formula & symmetry & case & method & theoretical band gap [eV] & lab value \\
\hline
Pb2CuWO6 & C2/m, #12 & - & MS2 & 0.27 & - \\
PtV2S6 & C2/m, #12 & P = 6 GPa & TASK & 0.00 & - \\
Pb3HfMn2O9 & P-3m1, #164 & - & DFT-PBEsol & 1.21 & - \\
Sr2HgAsSb & Cmc21 & +0.5% biaxial strain in the (001) plane & GW (G₀W₀@r2SCAN) & 0.42 & - \\
Ca3HfMn2O9 & P-3m1, #164 & - & DFT-HSE06 & 3.42 & - \\
C30H18 & C2/c, #15 & - & HSE06+D3 & 1.84 & - \\
ordered Ga0.4Al0.6N & Imm2, #44 & sheared by +4.5% between the [001] and [100] axes & DFT-HSE06 & 4.31 & Ga0.4Al0.6N (alloy, wurtzite, P63mc): band gap = 4.72 eV (film, 295 K, optical transmission) \\
LuSF & R-3m & +3.38% shear strain between [0001] and [11-20] & PBEsol+D3 & 2.16 & - \\
marcasite iron disulfide & Pnnm, #58 & uniaxially strained by +2.4% along [010] & GW (G₀W₀@PBE) & 0.78 & - \\
NaGaCl3Br & P1 & - & DFT-PBEsol & 3.74 & - \\
AgZnBi & C2/m, #12 & +2.4% equibiaxial strain in (010) & DFT-HSE06 & 0.00 & - \\
LiSc2OsO6 & P2_1/c, #14 & +1.5% biaxial strain in (001), no Poisson relaxation & DFT-HSE06 & 1.99 & - \\
SnTiSe4 & C2, #5 & - & rVV10 & 0.00 & - \\
ordered Mg0.5Zn0.5TeO4 & P2, #3 & - & rSCAN & 2.06 & - \\
Al4AsSb3 & Fmm2 & - & AM05 & 1.12 & - \\
ZrO3 & Cmcm, #63 & P = 4.5 GPa & rev-vdW-DF2 & 2.59 & - \\